cubic scandium mononitride
functional: DFT-PBE
ν_H: 0.190
polycrystalline longitudinal sound velocity: 9.803 km s⁻¹
isotropic aggregate V_S: 6.062 km s⁻¹
Debye temperature from elastic constants: 881.1 K
lab value: Debye temperature = 721 K

L12-ordered Au₃Ag
functional: optB88-vdW
ν_H: 0.420
polycrystalline longitudinal sound velocity: 3.155 km s⁻¹
isotropic aggregate V_S: 1.173 km s⁻¹
Debye temperature from elastic constants: 151.8 K

PbSnO3 in Pm-3m, at 20 GPa
functional: DFT-PBE
ν_H: 0.303
polycrystalline longitudinal sound velocity: 6.208 km s⁻¹
isotropic aggregate V_S: 3.301 km s⁻¹
Debye temperature from elastic constants: 471.8 K

rock-salt CaS in Fm-3m
functional: DFT-PBEsol
ν_H: 0.222
polycrystalline longitudinal sound velocity: 6.631 km s⁻¹
isotropic aggregate V_S: 3.963 km s⁻¹
Debye temperature from elastic constants: 463.6 K

tungstic oxide in Pm3̄m
functional: DFT-PBE
ν_H: 0.269
polycrystalline longitudinal sound velocity: 7.644 km s⁻¹
isotropic aggregate V_S: 4.298 km s⁻¹
Debye temperature from elastic constants: 590.5 K
lab value: WO3 (phase not stated): Debye temperature = 380 K (1 to 55 K, calorimetric, heat capacity)

rock salt yttrium monoantimonide
functional: r2SCAN+SOC
ν_H: 0.241
polycrystalline longitudinal sound velocity: 4.476 km s⁻¹
isotropic aggregate V_S: 2.616 km s⁻¹
Debye temperature from elastic constants: 278.1 K

C15 CaPt2 in Fd-3m
functional: DFT-PBEsol
ν_H: 0.307
polycrystalline longitudinal sound velocity: 4.321 km s⁻¹
isotropic aggregate V_S: 2.281 km s⁻¹
Debye temperature from elastic constants: 288.0 K

ordered Mg₀.₅Zn₀.₅Al₂O₄ in F4̄3m
functional: DFT-PBEsol
ν_H: 0.282
polycrystalline longitudinal sound velocity: 9.026 km s⁻¹
isotropic aggregate V_S: 4.973 km s⁻¹
Debye temperature from elastic constants: 779.2 K

MgTe in F-43m
functional: DFT-PBEsol
ν_H: 0.355
polycrystalline longitudinal sound velocity: 3.711 km s⁻¹
isotropic aggregate V_S: 1.757 km s⁻¹
Debye temperature from elastic constants: 182.7 K

C15 lanthanum dialuminide
functional: DFT-r2SCAN
ν_H: 0.217
polycrystalline longitudinal sound velocity: 5.345 km s⁻¹
isotropic aggregate V_S: 3.214 km s⁻¹
Debye temperature from elastic constants: 375.5 K
lab value: Debye temperature = 352 K (calorimetric, low-temperature heat capacity)

lanthanum hexaboride in Pm3̄m
functional: DFT (LDA)
ν_H: 0.200
polycrystalline longitudinal sound velocity: 8.762 km s⁻¹
isotropic aggregate V_S: 5.363 km s⁻¹
Debye temperature from elastic constants: 821.9 K
lab value: Poisson's ratio = 0.2, Debye temperature = 404 K (298 K, from elastic constants)

ruthenium monosilicide in P2₁3, on the lattice of CoSi
functional: DFT-PBE
ν_H: 0.335
polycrystalline longitudinal sound velocity: 8.890 km s⁻¹
isotropic aggregate V_S: 4.428 km s⁻¹
Debye temperature from elastic constants: 667.9 K

δ-vanadium mononitride
functional: PW91
ν_H: 0.283
polycrystalline longitudinal sound velocity: 9.333 km s⁻¹
isotropic aggregate V_S: 5.136 km s⁻¹
Debye temperature from elastic constants: 826.1 K
lab value: Debye temperature = 420 K (B1, calorimetric, computed per mole of metal atoms only, low-temperature specific heat); VN (Fm-3m): Poisson's ratio = 0.256 (film, VRH average of measured elastic constants)

zinc blende ZnTe
functional: DFT-r2SCAN
ν_H: 0.278
polycrystalline longitudinal sound velocity: 3.861 km s⁻¹
isotropic aggregate V_S: 2.140 km s⁻¹
Debye temperature from elastic constants: 232.9 K
lab value: Poisson's ratio = 0.3 (isotropic average of measured elastic constants), longitudinal speed of sound = 3.8 km/s (298 K), Debye temperature = 225 K (cubic, single crystal)

ordered Mg₀.₇₅Zn₀.₂₅O in Pm3̄m
functional: DFT (LDA)
ν_H: 0.211
polycrystalline longitudinal sound velocity: 8.691 km s⁻¹
isotropic aggregate V_S: 5.259 km s⁻¹
Debye temperature from elastic constants: 825.5 K

TiTaRu2 in Fm-3m
functional: DFT-PBEsol
ν_H: 0.357
polycrystalline longitudinal sound velocity: 5.481 km s⁻¹
isotropic aggregate V_S: 2.582 km s⁻¹
Debye temperature from elastic constants: 352.2 K